## RhCuZn2(211) surface (Fm-3m, #225)
r2SCAN meta-GGA results
work function: 4.49 eV

## scheelite-type CaSeO4
DD-r²SCANH with spin-orbit coupling results
computed Eg: 7.70 eV

## Cr2Si5O12 (C2/m, #12)
r²SCAN+U results
largest local moment: 2.93 μB
magnetization: 0.00 T

## pyrope (Mg3Al2Si3O12)
r2SCAN meta-GGA results
E_f: -3.11 eV/atom
measured: formation enthalpy = -6285 kJ/mol (pyrope, 298.15 K)

## hexagonal Fe3Ge
r2SCAN meta-GGA results
mean atomic volume: 12.2 Å³ per atom
measured: volume = 12.21 Å³/atom (diffraction)

## Sc2Co3Ru (R-3m, #166), without spin polarization
r2SCAN meta-GGA results
E_f: -0.19 eV/atom

## Ca3Ga3As4 (P2/m)
r2SCAN meta-GGA results
magnetic moment: 0.00 Bohr magnetons per atom

## Li12MnO7 (Pnma)
r²SCAN+U results
G: 58 GPa
tensile modulus: 143 GPa

## BaPdSc2O6 (P63/mcm, #193)
r²SCAN+rVV10 results
magnetic moment: 0.00 Bohr magnetons per atom

## Na2Mg3Pb2(110) surface (P-42c, #112)
r2SCAN meta-GGA results
E_surf: 0.44 J/m^2

## Fe3Ni (P63/mmc, #194)
r2SCAN meta-GGA results
E_f: 0.05 eV/atom

## NbO2F (Imma, #74)
a fit to the RPA's screening (on r²SCAN's bands) results
range-separation parameter μ: 1.23 Å⁻¹

## AlGeTaO6 (P42nm, #102)
r²SCAN+U results
E_f: -2.81 eV/atom

## Hf5Zn4(109) surface (I4/mmm, #139)
r2SCAN meta-GGA results
work function: 4.30 eV

## Ni2TiO4 (Fd-3m)
r²SCAN+U results
energy gain ΔE of the lowest spin order identified, collinear or noncollinear, vs. the candidate's own order: 0.0 meV per magnetic atom
noncollinear stabilization energy with the crystal structure held fixed: 0.0 meV per magnetic atom
stabilisation energy of non-collinear magnetic order with respect to the lowest-energy collinear order: 0.0 meV per magnetic atom
E(lowest coplanar or collinear) − E(noncoplanar): 0.0 meV per magnetic atom
energy gain of the most stable spin configuration, collinear or otherwise, over ferromagnetic alignment: 0.0 meV per magnetic atom
net moment per magnetic atom from an unconstrained noncollinear calculation: 2.00 μB

## Sb2SiSe5 (P21/c, #14)
r²SCAN+rVV10 results
magnetic moment: 0.00 Bohr magnetons per atom

## In2Mo3O8 (P63mc)
the learned potential PET-MAD, at its own relaxed structure and not DFT's results
MLIP-relaxed volume: 12.03 Å³ per atom
formation energy from a machine learning potential at its own optimized geometries: -1.905 eV/atom
ML-potential decomposition energy (negative if stable, all structures relaxed with the same potential): 32 meV/atom

## FeNb4Te4 (P4/mcc, #124), double counting: fixed, bands: pbesol, kelvin: 600
PBEsol+DMFT at 600 K with a fixed double counting results
percentage of magnetic-ion-derived states at the poorer edge of the DMFT gap Eg, reported as 0 if Eg is zero or set by a wide band: 0.00 %

## Co5AlSi2 (P4/mmm), (112) surface
r2SCAN meta-GGA results
work function: 4.86 eV

## CaSc2GaZrN5 (P3m1, #156)
r2SCAN meta-GGA results
magnetic moment: 0.00 Bohr magnetons per atom

## Mn2SiO4 (I-42d)
r2SCAN meta-GGA results
magnetic moment: 0.00 Bohr magnetons per atom

## Sc2SnO5 (C2/m), no spin
r2SCAN meta-GGA results
volumetric mass density: 4.95 g/cm^3
cohesive energy Ec: 6.19 eV/atom

## Mo9Ge (P4/m, #83)
r2SCAN meta-GGA results
magnetic moment: 0.00 Bohr magnetons per atom

## Fe2O(PO4) (C2/c, #15)
r²SCAN+U results
largest local moment: 3.93 μB
magnetization: 0.00 T
E(lowest non-FM order) − E(FM): -57 meV per magnetic atom
measured: Fe2O(PO4) (Pnma): ordered moment = 4.22 μB (for Fe, the larger of two iron sites, at 12.1 K)

## Sc3CoC4 (Immm), (001) surface
r2SCAN meta-GGA results
work function: 1.99 eV

## Ti3MoFe8 (R3m, #160)
r2SCAN meta-GGA results
E_f: -0.11 eV/atom

## BiCu4O4 (P-1)
r²SCAN+rVV10 results
volumetric mass density: 7.73 g/cm^3
energy relative to competing phases: 78 meV/atom
cohesive energy Ec: 4.14 eV/atom
Fermi-level density of states: 0.19 per eV per atom

## ordered Tm2Se1.5S1.5 (I213, #199)
r2SCAN meta-GGA results
remark: 4f moments left out
magnetic moment: 0.00 Bohr magnetons per atom

## TiVN2 (I41/amd, #141)
PBEsol+DMFT at 600 K with a fixed double counting results
percentage of magnetic-ion-derived states at the poorer edge of the DMFT gap Eg, reported as 0 if Eg is zero or set by a wide band: 0.00 %

## Fe2TiO5 (C2/c, #15)
r²SCAN+U results
magnetic moment: 0.00 Bohr magnetons per atom

## V5Te4 (C2/m)
r²SCAN+rVV10 results
remark: the magnetic order is undecided
magnetic moment: 0.00 Bohr magnetons per atom

## VMo2N3 (Pmn21, #31)
r2SCAN meta-GGA results
magnetic moment: 0.00 Bohr magnetons per atom